Calculated properties

Mg2Sn2P3As (C2), Si substituting for P (site 1 of 2), 1 in 12 by HSE06 (remark: doubtful) -> computed widest band gap in the vicinity of the Fermi level 0.660 eV
SiP₂O₇ (P2₁/c), neutral oxygen vacancy (site 3 of 4), cell size N_atoms = 40 by HISS -> computed widest band gap in the vicinity of the Fermi level 6.731 eV, computed E_LUMO − E_HOMO 6.731 eV
NaGeCl3 (R3c) by r2SCAN50 -> computed widest band gap in the vicinity of the Fermi level 7.190 eV, computed E_LUMO − E_HOMO 7.190 eV
AlGaAg₂O₄ (I4̄) by DD-RSH-CAM -> computed widest band gap in the vicinity of the Fermi level 3.450 eV, computed E_LUMO − E_HOMO 3.450 eV
Ga4Al3Sb7 (R3), neutral Al-on-Sb antisite (next to 1 Al and 3 Ga), 28-atom cell by r2SCAN+D4 -> computed widest band gap in the vicinity of the Fermi level 0.810 eV, computed E_LUMO − E_HOMO 0.000 eV
Al₆P₂As₃Sb (P3m1) by LDA -> computed widest band gap in the vicinity of the Fermi level 0.428 eV, computed E_LUMO − E_HOMO 0.428 eV
spinel Ni₂GeO₄, silicon atom occupying a nickel lattice site, sublattice concentration 1/8 by evGW0@r2SCAN -> computed widest band gap in the vicinity of the Fermi level 2.095 eV, computed E_LUMO − E_HOMO 2.095 eV
CuSrSF (P4/nmm) by DSH -> computed widest band gap in the vicinity of the Fermi level 3.902 eV, computed E_LUMO − E_HOMO 3.902 eV; vs experiment: band gap = 3.1 eV
Bi₈CdAg₃S₁₅ (P1), dopants on nearby sites by HSE06 -> computed widest band gap in the vicinity of the Fermi level 1.175 eV, computed E_LUMO − E_HOMO 0.000 eV
ZnTe (P6422), Ca substituting for Zn, 1 in 12 by RS-DDH -> computed widest band gap in the vicinity of the Fermi level 0.992 eV, computed E_LUMO − E_HOMO 0.992 eV; vs experiment: undoped ZnTe (zincblende, F-43m): band gap = 2.3 eV
MgLa2GeO6 (R-3), Sb substituting for Mg, 1 in 7 by DSH (remark: doubtful) -> computed widest band gap in the vicinity of the Fermi level 2.166 eV
InBi₃Te₆ (Cm), antimony atom occupying a bismuth lattice site (site 3 of 3), sublattice concentration 1/9 by B3PW91 (remark: doubtful) -> computed widest band gap in the vicinity of the Fermi level 0.806 eV, computed E_LUMO − E_HOMO 0.806 eV
GdO₂ (C2/m) by HSE06 -> computed widest band gap in the vicinity of the Fermi level 5.454 eV, computed E_LUMO − E_HOMO 5.454 eV, largest on-site spin moment 6.926 Bohr magnetons
4H-ZnS (P6₃mc), mercury atom occupying a zinc lattice site (site 2 of 2), sublattice concentration 1/16 by r2SCAN0 -> computed widest band gap in the vicinity of the Fermi level 4.048 eV, computed E_LUMO − E_HOMO 4.048 eV; vs experiment: undoped ZnS (4H, P63mc): band gap = 3.85 eV
HfRb₄Te₄ (I4̄2m), sulfur atom occupying a tellurium lattice site, sublattice concentration 1/16 by DSH -> computed widest band gap in the vicinity of the Fermi level 4.220 eV, computed E_LUMO − E_HOMO 4.220 eV
La2Te3MoO12 (Pnma), Bi substituting for Te (6-fold site), 1 in 12 by PBEsol+SOC -> computed widest band gap in the vicinity of the Fermi level 3.004 eV, computed E_LUMO − E_HOMO 0.342 eV